Computed values

Formula & Symmetry & Case & Functional & Remark & Volume [Å³ per atom] & experiment \\
\hline
Al1 Cs1 Te2 & Immm, orthorhombic & at a pressure of 6 GPa & HSE06 & - & 32 & - \\
S2 Se4 Ti2 Zr1 & P3m1, trigonal & - & rev-vdW-DF2 & - & 23 & - \\
Nb2 Ta6 Ti1 & P-3m1, trigonal & - & PBEsol & - & 17 & - \\
wurtzite BeTe & - & - & PBEsol & - & 22 & - \\
Au2 H8 Sn1 & P-1, triclinic & - & r2SCAN+D3(BJ) & - & 11 & - \\
Ge1 Pt1 V1 & P2$_1$/m, monoclinic & - & r2SCAN+SOC & - & 14 & - \\
S2 Sb1 & C2/m, monoclinic & -3% equibiaxial strain in (001) & rev-vdW-DF2 & - & 23 & - \\
Ge2 Pb1 S1 Se2 & Imm2, orthorhombic & at a pressure of 2 GPa & r2SCAN & - & 24 & - \\
C15 NbCr2 & Fd-3m & +2% uniaxial strain along [110] & SevenNet-0 (machine-learned potential) & - & 14 & unstrained NbCr2 (Fd-3m): volume 14.13 Å³/atom (diffraction) \\
Ni2 Si6 Ti1 & Immm, orthorhombic & - & MACE-MPA-0 (machine-learned potential) & - & 14 & - \\
Ge2 Mn2 Np1 & I4/mmm, tetragonal & - & HSE12s & not the ground state; doubtful & 20 & - \\
Co4 Ge2 Ni1 & R-3m, rhombohedral & -1.5% equibiaxial strain in (0001) & SevenNet-l3i5 (machine-learned potential) & - & 12 & - \\
Fe1 Pt1 & Pm-3m, cubic & - & SevenNet-l3i5 (machine-learned potential) & not the ground state & 14 & Fe1 Pt1 (P4/mmm): volume 13.80 Å³/atom (diffraction) \\
Ba1 H1 S2 V1 & P4/mmm, tetragonal & - & PBEsol & - & 18 & - \\
PuS & P63/mmc & started as wurtzite & r2SCAN & - & 28 & PuS (Fm-3m): volume 21.14 Å³/atom (diffraction) \\
Mn1 Pd6 Ti1 & P4/mmm, tetragonal & - & PBEsol & - & 14 & - \\
H6 Mg1 Pb1 Sr1 & P3m1, trigonal & - & HSE06 & - & 12 & - \\
S4 Sc4 Te3 & C2/m, monoclinic & - & PBEsol & - & 23 & - \\
γ-Cu$_3$Sn & Fm-3m, cubic & at a pressure of 12 GPa & r2SCAN & - & 13 & Cu3Sn (Cmcm) at ambient pressure: volume 14.27 Å³/atom (293 K, diffraction) \\
As2 Cd1 Ga1 Pd10 & Pmmm, orthorhombic & - & PBEsol & - & 15 & - \\
In1 N1 & P4$_2$/mnm, tetragonal & -1.5% equibiaxial strain in (001) & PBEsol & - & 16 & unstrained In1 N1 (P63mc): volume 15.39 Å³/atom (diffraction) \\
Pt3 Ti2 & Immm, orthorhombic & - & r2SCAN & - & 15 & - \\
Cu3 Se2 & R32, rhombohedral & at a pressure of 12 GPa & HSE06 & - & 15 & Cu3 Se2 (P-421m) at ambient pressure: volume 17.54 Å³/atom (diffraction) \\
ordered ZrSnS$_{2.5}$Se$_{1.5}$ & P3m1, trigonal & - & HSE06+D3 & - & 24 & - \\
C$_6$H$_4$N$_2$Se & P2$_1$/c, monoclinic & at a pressure of 1.5 GPa & PET-OMAD-S+D3(BJ) (machine-learned potential) & - & 10 & C6H4N2Se (P21/c) at ambient pressure: volume 12.63 Å³/atom (291 K, diffraction) \\
P2 Te1 & P-3m1, trigonal & at a pressure of 1 GPa & rev-vdW-DF2 & - & 21 & - \\
HT-TiPtGe & Pnma, orthorhombic & - & r2SCAN & - & 16 & - \\
MoTlO4 & Cmmm & - & r2SCAN & - & 13 & - \\
Ag2 Cd1 Ge1 Se3 Te1 & Cm, monoclinic & - & PBEsol & - & 27 & - \\
Ni3 Pd1 Sc4 & R-3m, rhombohedral & -3% equibiaxial strain in (0001) & r2SCAN & - & 16 & - \\
C1 Mo1 W1 & Pca2$_1$, orthorhombic & - & r2SCAN & - & 12 & - \\
Co4N & Pm-3m & +0.75% biaxial strain in the (001) plane & SevenNet-l3i5 (machine-learned potential) & - & 10 & - \\